At the DFT (PBE) level, TiSi2O6 [C2] (-1.5% biaxial strain in the (001) plane) shows a volume of 14.9 Å³ per atom.

At the PW91 level, RuCoCu4Al6 [P2/m] (at 6 GPa) shows a volume of 13.4 Å³ per atom.

According to PET-OMAD-S (machine-learned potential), tetragonal NaYSi₂O₆ [P4/mmm, #123] (4 GPa) has a volume of 8.9 Å³ per atom.

According to DFT (PBE), cubic stannic sulfide [Fd3̄m, #227] has a volume of 24.4 Å³ per atom.

At the DFT (PBEsol) level, hexagonal zinc tin nitride [P6̄m2, #187] shows a volume of 12.8 Å³ per atom.

At the DFT (PBEsol) level, orthorhombic KYTi₂O₆ [Amm2, #38] shows a volume of 11.6 Å³ per atom.

According to r2SCAN meta-GGA, palladium (under biaxial strain of -2% in the (110) plane) has a volume of 14.8 Å³ per atom. When unstrained Pd (Fm-3m) is measured, the volume is 14.75 Å³/atom (diffraction).

At the r2SCAN+D3(BJ) level, trigonal ordered In₀.₅Ga₀.₅S₀.₁₂₅Se₀.₈₇₅ [P3m1, #156] shows a volume of 26.6 Å³ per atom.

At the DFT (PBEsol) level, trigonal ordered Mg₀.₅Zn₀.₅S₀.₅Se₀.₅ [P3m1, #156] (under biaxial strain of +2.4% in the (0001) plane) shows a volume of 23.1 Å³ per atom.

At the r2SCAN+rVV10 level, trigonal TiMoN₂ [P3̄m1, #164] shows a volume of 9.8 Å³ per atom.

At the SCAN level, trigonal ScAl₂N₃ [P3m1, #156] shows a volume of 11.7 Å³ per atom.

According to EAM (force field), Fe2Pt3Pd3 [Cmmm] (at 20 GPa) has a volume of 12.9 Å³ per atom.

According to PET-MAD-S 1.6 (machine-learned potential), zircon-type ZrSiO₄ has a volume of 10.9 Å³ per atom. Experimentally, it has a volume of 10.94 Å³/atom (diffraction).

According to r2SCAN meta-GGA, rhombohedral ordered In₀.₄Ga₀.₆N [R3m, #160] has a volume of 13.1 Å³ per atom.

According to DFT (PBE), InGaP2 [P3m1] has a volume of 23.8 Å³ per atom.

At the PET-MAD-S 1.6 (machine-learned potential) level, tetragonal GeSnO₃ [I4/m, #87] (0.5 GPa) shows a volume of 15.9 Å³ per atom.

According to PET-OMat-S (machine-learned potential), tetragonal Ti₄Co₅Ni [P4/mmm, #123] (uniaxially strained by +0.8% along [100]) has a volume of 12.7 Å³ per atom.

At the DFT (PBE) level, trigonal ordered In₀.₅Al₀.₅AsN₂ [P3m1, #156] shows a volume of 14.1 Å³ per atom.

According to DFT-LDA, rhombohedral GeBiSbTe₄ [R3m, #160] has a volume of 30.4 Å³ per atom.

According to DFT (PBEsol), hexagonal TaNbCN [P6₃mc, #186] (under biaxial strain of -0.8% in the (0001) plane) has a volume of 10.9 Å³ per atom.

At the r2SCAN meta-GGA level, triclinic ordered Hf₀.₂₅Ti₀.₂₅Zr₀.₅O₂ [P1̄, #2] (under biaxial strain of +3% in the (001) plane) shows a volume of 12.6 Å³ per atom.

At the SCAN level, tetragonal Ruddlesden-Popper Sr₃Hf₂O₇ (6 GPa) shows a volume of 14.0 Å³ per atom.

At the MACE-MPA-0 (machine-learned potential) level, monoclinic V₃Mn₃Sn₂ [Pm, #6] shows a volume of 14.9 Å³ per atom.

According to r2SCAN meta-GGA, orthorhombic CoWP [Pnma, #62] has a volume of 12.0 Å³ per atom.